First-principles data

- Zn2SiO4 (I-42m): r²SCAN0 calculated smallest direct gap 6.268 eV [experimental value: Zn2SiO4 (willemite, R-3): band gap 5.4 eV]
- ordered Mg0.5Zn0.5O (P63mc), at 6 gigapascals: PBEsol calculated smallest direct gap 1.725 eV [experimental value: Mg0.5Zn0.5O (alloy, P63mc): band gap 4.5 eV (film)]
- AlIn3P3Sb (R3m), +2.25% [0001]/[11-20] shear strain: HISS calculated smallest direct gap 0.566 eV, energy relative to the unstrained cell 1.378 meV/atom, shear stress 0.754 GPa
- GaAl3In2As4P2 (Cm), at 2 gigapascals: PBEsol calculated smallest direct gap 0.678 eV
- ZrSSe (P21/m): LDA (remark: doubtful: the gap is so narrow that the bands may be crossed or inverted) calculated smallest direct gap 0.423 eV
- B3N2As (I-4m2), uniaxial strain ∥ [001]: -2.4%: HSE06 calculated smallest direct gap 2.036 eV
- α-GeTe (R3m), +1.5% [0001]/[1-100] shear strain: optB88-vdW calculated smallest direct gap 0.970 eV
- pyrite-type SnO2 (Pa-3): HSE06 calculated smallest direct gap 2.785 eV [experimental value: SnO2 (P42/mnm): band gap 3.6 eV (bulk)]